First-principles data

According to HSE06 hybrid DFT, a (010) film of Au4Ba3 (about 12 Å thick, with Cu for the outermost Au) has a calculated E_g of 0.00 eV.
At the AM05 level, monoclinic Li2Na3SbO5 in Cm shows a calculated E_g of 2.25 eV.
According to HISS, tetragonal WSi (100) in P4/nmm (11.0 Å film) has a calculated E_g of 0.00 eV.
According to BLYP, tetragonal Nb5Se4 (110) in I4/m (13.9 Å film) has a calculated E_g of 0.00 eV. In experiments on bulk Nb5Se4 (I4/m), the band gap is 0 eV (a metal, no gap).
According to HSE06 hybrid DFT, a (010) film of Al5P3As2 (about 8 Å thick ({110} on the underlying cubic axes), with Sb for the outermost As) has a calculated E_g of 1.71 eV.
According to PBE0@PBE, monoclinic Ge6TeSe5 (010) in Cm (5.9 Å film) has a calculated E_g of 2.10 eV.
According to HSE06 hybrid DFT, a (110) film of In2Te (about 12 Å thick, with Au for the outermost In) has a calculated E_g of 0.00 eV.
According to r²SCAN+rVV10, a sheet of trigonal FeTaTe2 in P3m1 (3 layers) has a calculated E_g of 0.00 eV.